[r2SCAN+rVV10, corrected for spin-orbit coupling] zincospiroffite (Zn2Te3O8): energy of formation = -1.31 eV per atom [experimental value: formation enthalpy = -1722 kJ/mol, or -1.373 eV/atom (powder, 298.15 K, acid-solution calorimetry in 5 N HCl)]
[vdW-DF-cx] Ni2MnIn [Fm-3m]: net moment = 1.05 μB per atom [experimental value: saturation moment per atom = 1.11 μB (L21, spontaneous magnetisation at 4.2 or 5 K)]